With r²SCAN, we obtain for a 2D sheet of Pd2Te2SeS (space group P3m1) (1 layer) (remark: doubtful: it includes the strain energy of another functional's geometry) a formation energy of -0.24 eV/atom. With BEEF-vdW, we obtain for V_As^{×} in Pd8As2P (space group P-1) (33-atom cell, from the pure elements) (remark: doubtful: it includes the strain energy of another functional's geometry) a formation energy of 1.20 eV. With GGA-PBEsol, we obtain for Zn_Pd in PdNiGa (space group P4/nmm) (1 in 8) (remark: doubtful) a substitution energy of 0.69 eV. Calculations on O_Cl in KCl (potassium chloride) (25% O) with LDA yield a net spin moment of the cell of 1 μB and a largest spin moment on one atom of 1.031 μB. With r²SCAN, we obtain for Mg substituting for Bi in LuBi2O4At (space group P4/mmm) (1 in 8) a lattice constant a of 3.858 Å, a lattice constant c of 10.18 Å, a mean distance from the doped site to its 4 nearest neighbours of 2.024 Å and a change in volume per atom of 1.668 %. Calculations on Hf_Ca in orthorhombic calcium zirconate (1 in 8) with HSE06 (remark: doubtful: it includes the strain energy of another functional's geometry) yield a substitution energy of 4.03 eV. With r²SCAN, we obtain for a (010) slab of Y4N2Te3 (space group C2/m) (6.1 Å film) an ionization potential of 4.06 eV. Calculations on a neutral Al vacancy in Ga5Al2As7 (space group Imm2) (28-atom cell) with LDA (remark: doubtful) yield a net spin moment of the cell of 0.129 μB and a largest spin moment on one atom of 0.019 μB. Calculations on the (110) surface of rock-salt ScSe (space group Fm-3m) (3.8 Å film) with r²SCAN yield a surface energy of 0.86 J/m2. Calculations on a neutral Ni vacancy in Li3SbNi2O6 (space group C2/m) (36-atom cell) with r²SCAN yield a net spin moment of the cell of 8 μB and a largest spin moment on one atom of 1.636 μB. With WC, we obtain for a (110) slab of CsBr2 (space group I4/mmm) (13.8 Å film) a surface energy of 0.10 J/m2. Calculations on In_Ag in Mo5Ag2 (space group I4/mmm) (1 in 10) with r²SCAN yield a lattice constant a of 3.126 Å, a lattice constant c of 23.59 Å, a mean distance from the doped site to its 14 nearest neighbours of 3.082 Å and a change in volume per atom of 1.530 %. Calculations on Mo2Se3Te (space group P-1) with LDA (remark: doubtful: it includes the strain energy of another functional's geometry) yield a formation energy of -0.52 eV/atom. Calculations on the (11-20) surface of TiNb3C3 (space group R3m) (7.7 Å film) with HSEsol (remark: doubtful: it includes the strain energy of another functional's geometry) yield a surface energy of 3.53 J/m2. Calculations on V_Y^{×} (site 2 of 2) in Y3Sc4N7 (space group Immm) (28-atom cell) with HSE06 (remark: doubtful: the moment doesn't fit the electron count, so bands are partly filled on this k-mesh) yield a calculated widest gap near the Fermi level of 0.876 eV, a calculated gap between filled and empty levels of 0.000 eV, a net spin moment of the cell of 0.500 μB and a largest spin moment on one atom of 0.238 μB. With M05, we obtain for Ge2S3Se (space group Cm) a calculated widest gap near the Fermi level of 3.589 eV and a calculated gap between filled and empty levels of 3.589 eV. With r2SCAN+SOC, we obtain for a neutral Nb vacancy (next to 1 Nb and 7 Ta) in Ta7Nb9 (space group Pm-3m) (32-atom cell) a density of states within about 0.4 eV of the Fermi level of 1.252 states/eV per atom. With r²SCAN, we obtain for AcOH (space group F-43m) a volume of 17.1 Å³/atom. With GGA-PBEsol, we obtain for V_As^{×} (site 4 of 5) in B6As5Sb (space group Pm) (48-atom cell, from the pure elements) a formation energy of 5.82 eV. With HISS+SOC, we obtain for a 2D sheet of ScSbSeTe2 (space group C2/m) (1 layer) a calculated smallest direct gap of 1.860 eV. With GGA-PBEsol, we obtain for Te_Cd^{×} (site 1 of 4) in Cd6SSe2Te3 (space group Pmm2) (24-atom cell) a calculated gap between filled and empty levels of 0.000 eV. Calculations on the (11-20) surface of RbZnP (space group P63/mmc) (8.1 Å film) with r2SCAN+D4 yield an electron affinity of 1.87 eV. With rVV10, we obtain for Hf substituting for Ti in TiNi2Te3 (space group P21/m) (1 in 4) a substitution energy of -0.14 eV. Calculations on Sn_V in mcbirneyite (copper(II) orthovanadate) (1 in 4) with HSE06 (remark: doubtful) yield a calculated widest gap near the Fermi level of 1.361 eV. Experiment gives undoped Cu3V2O8 (P-1) a band gap of 2.18 eV (powder, diffuse reflectance). Calculations on AlNbO4 (aluminum niobate) (space group P2) with DSH yield a calculated widest gap near the Fermi level of 7.094 eV and a calculated gap between filled and empty levels of 7.094 eV. With BEEF-vdW, we obtain for LaYNi2Ge4 (space group C2) a density of states within about 0.4 eV of the Fermi level of 0.438 states/eV per atom. Calculations on a (001) slab of V11Co (space group Immm) (18.4 Å film) with PET-OMat-S (machine-learned potential) yield a surface energy of 2.66 J/m2. Calculations on Y_Hf (next to 2 S, 2 Se and 2 Te) in Hf2S2SeTe (space group Pm) (1 in 8) with r2SCAN+D3(BJ) yield a lattice constant a of 6.415 Å, a lattice constant b of 3.693 Å, a lattice constant c of 6.563 Å, a mean distance from the doped site to its 6 nearest neighbours of 2.837 Å and a change in volume per atom of 1.862 %. With WC, we obtain for Zn2MgCdS3Se (space group Pm) an electron effective mass of 0.16 m_e. Calculations on ThOs2 (space group Fd-3m) with GGA-PBEsol yield a density of states within about 0.4 eV of the Fermi level of 0.948 states/eV per atom. With HISS, we obtain for a (100) slab of Sc4FeCo3 (space group I4/mmm) (10.8 Å film) a calculated band gap of 0.00 eV. With MGGAC, we obtain for Cu3Sn (space group P63/mmc) a calculated band gap of 0.00 eV. Experiment gives Cu3Sn (phase not stated) a band gap of 0 eV (a metal, no gap).